DFT results

DFT (PBE) run on ZrNbPb2O6 [P4/mmm] finished: volume = 14 Å³ per atom
PET-OMat-S (machine-learned potential) run on CsLiCuF4 [P4/mmm] finished: volume = 17 Å³ per atom
DFT (PBE) run on VO2 [Pnma] finished: volume = 16 Å³ per atom [measured: VO2 (P21/c): volume 9.79 Å³/atom (diffraction)]
DFT (PBE) run on YScSi2O7 [C2] finished: volume = 12 Å³ per atom
GFN1-xTB (tight binding) run on Ga2InAs3 [P3m1] finished: volume = 25 Å³ per atom
DFT-LDA run on SnGe3Se4 [Pm], [010] axis strained uniaxially by +1.5% finished: volume = 22 Å³ per atom
GFN1-xTB (tight binding) run on SnSi4C5 [P3m1] finished: volume = 12 Å³ per atom
r2SCAN meta-GGA run on Co3RuGe2Si2 [Cm] finished: volume = 13 Å³ per atom
DFT-LDA run on cubic perovskite CdCsF3 [Pm-3m] finished: volume = 17 Å³ per atom
WC run on Pb3HfNb2O9 [Cmmm], +0.5% biaxial strain in the (001) plane finished: volume = 14 Å³ per atom
PET-OMAD-S (machine-learned potential) run on CaBaSb4 [Pm], (100)-plane biaxial strain: -1% finished: volume = 30 Å³ per atom
DFT-LDA run on MoHfN2 [P-3m1], (0001)-plane biaxial strain: +2% finished: volume = 11 Å³ per atom
PET-OMAD-S (machine-learned potential) run on CdAg2Mg [Fm-3m] finished: volume = 18 Å³ per atom [measured: volume 18.29 Å³/atom (diffraction)]
GFN1-xTB (tight binding) run on Ge2Sn [P-3m1] finished: volume = 27 Å³ per atom
MACE-MPA-0 (machine-learned potential) run on Co [Fm-3m] finished: volume = 11 Å³ per atom [measured: volume 11.17 Å³/atom (diffraction)]
optB88-vdW run on CdI2-type MgI2, (0001)-plane biaxial strain: +1.6% finished: volume = 36 Å³ per atom [measured: unstrained MgI2 (P-3m1): volume 34.18 Å³/atom (150 K, diffraction)]
rev-vdW-DF2 run on ScGe2SbTe5 [P3m1], (0001)-plane biaxial strain: +2% finished: volume = 30 Å³ per atom
GFN1-xTB (tight binding) run on Ti2N [R-3m] finished: volume = 12 Å³ per atom [measured: Ti2N (I41/amd): volume 12.58 Å³/atom (diffraction)]
MACE-MPA-0 (machine-learned potential) run on In5P4As [R3m], +3% biaxial strain in the (0001) plane finished: volume = 28 Å³ per atom
DFT (PBE) run on HfTaCN [R3m] finished: volume = 11 Å³ per atom
PBE+D3(BJ) run on Sn3HfS7Se [Pm] finished: volume = 23 Å³ per atom
SevenNet-l3i5 (machine-learned potential) run on pyrochlore Ti2Bi2O7 finished: volume = 13 Å³ per atom
r2SCAN meta-GGA run on SnNbBa2O6 [P4/mmm], 5 GPa finished: volume = 14 Å³ per atom
DFT (PBE) run on TaNb3V2N6 [P3m1], +0.75% biaxial strain in the (0001) plane finished: volume = 10 Å³ per atom
WC run on NiCO3 [R-3c], spins alternating (10-10) planes finished: volume = 9 Å³ per atom [measured: NiCO3 (R-3c): volume 9.05 Å³/atom (diffraction)]
DFT-LDA run on WC-type MoP finished: volume = 14 Å³ per atom [measured: volume 14.35 Å³/atom (diffraction)]
DFT-LDA run on NiPtMnFe3 [P3m1] finished: volume = 11 Å³ per atom
PBE+D3(BJ) run on B4N3P [Pmm2] finished: volume = 10 Å³ per atom
PET-MAD-S 1.6 (machine-learned potential) run on Pb3Si3C4Ge2 [P3m1], 20 GPa finished: volume = 15 Å³ per atom
DFT (PBEsol) run on Sn2Al2Ba3 [Immm], (001)-plane biaxial strain: +2.4% finished: volume = 36 Å³ per atom [measured: unstrained Sn2Al2Ba3 (Immm): volume 35.41 Å³/atom (diffraction)]
AM05 run on Ga3As2Sb [I-4m2] finished: volume = 25 Å³ per atom
rVV10 run on Al4TeSeS2 [P3m1], 6 GPa finished: volume = 22 Å³ per atom